Simulation summary

crystal & symmetry & method & elastic shear modulus [GPa] & Young's modulus of elasticity [GPa] & experiment \\
\hline
LiFe$_{3}$Pt$_{2}$O$_{9}$ & P6$_{3}$/mcm, #193 & r2SCAN+U & 75 & 199 & - \\
TiIBr & P3m1 & r2SCAN+D4 & 10 & 24 & - \\
Ga$_{2}$V$_{2}$S$_{5}$ & R$\bar{3}$m, #166 & r2SCAN meta-GGA & 21 & 52 & - \\
AlTi$_{3}$O$_{6}$ & Cc, #9 & r2SCAN meta-GGA & 105 & 268 & - \\
Mn$_{2}$Fe$_{3}$ & Cmme, #67 & r2SCAN meta-GGA & 56 & 141 & - \\
gadolinium zirconate pyrochlore & - & r2SCAN meta-GGA & 95 & 242 & shear modulus = 80 GPa (powder), Young's modulus = 236 GPa (ultrasonic pulse-echo) \\
Mn3Ge & Pm-3n & r2SCAN meta-GGA & 64 & 151 & - \\
Mn$_{2}$Co$_{3}$Ir & P$\bar{3}$m1, #164 & r2SCAN meta-GGA & 117 & 295 & - \\
Na$_{2}$FeAlMo$_{2}$O$_{10}$ & P1, #1 & r2SCAN+U & 32 & 85 & - \\
YSbO$_{4}$ & P2/c, #13 & r2SCAN meta-GGA & 71 & 178 & - \\
cobalt orthogermanate & I$\bar{4}$2d, #122 & r2SCAN meta-GGA & 31 & 86 & - \\
MnFeB & C2/c, #15 & r2SCAN meta-GGA & 140 & 336 & - \\